First-principles data

At the r²SCAN level, Ca2Ni3Ge (R-3m) shows a reflectance (450 nm) of 43 %, a reflectance (550 nm) of 54 %, a reflectance (633 nm) of 63 % and a reflectance (650 nm) of 65 %. At the r²SCAN level, PtCrHfO$_{6}$ (P4$_{2}$nm, #102) shows an electron mass (in the ab plane) of 2.8 m_e and an electron mass (along c) of 8.5 m_e. According to r2SCAN+rVV10, SrCaMnSe$_{3}$ (Pnma, #62) has a formation energy of -1.8 eV per atom. According to HSE, Tl2TiW3O12 (C2) has a calculated least direct gap of 4.27 eV, a calculated band gap with spin-orbit coupling of 4.16 eV and a calculated least direct gap with spin-orbit coupling of 4.16 eV. According to r²SCAN, Sc2Cu4Ga3Al (P-4m2) has a reflectance (450 nm) of 42 %, a reflectance (550 nm) of 47 %, a reflectance (633 nm) of 53 % and a reflectance (650 nm) of 55 %. At the r²SCAN level, TiTcRhSn (F$\bar{4}$3m, #216) shows a calculated band gap with spin-orbit coupling of 0.00 eV. At the r²SCAN level, B2 NiSi (Pm$\bar{3}$m, #221) shows a plasma frequency of 5.91 eV, a rms Fermi velocity of 8.29 ×10⁵ m/s and a resistivity times mean free path of 12.4 ×10⁻¹⁶ Ω m². Experiment gives NiSi (Pnma) a plasma energy of 3.8 eV (Drude fit to optical constants). At the r2SCAN shifted to the HSE06 gap level, CuUO$_{4}$ (P2$_{1}$/c, #14) shows a refractive index at long wavelengths of 2.22, an electronic permittivity of 4.92, a refractive index at 589 nm of 2.31, a birefringence at long wavelengths of 0.216, a birefringence at 589 nm of 0.243 and a Abbe number of 17.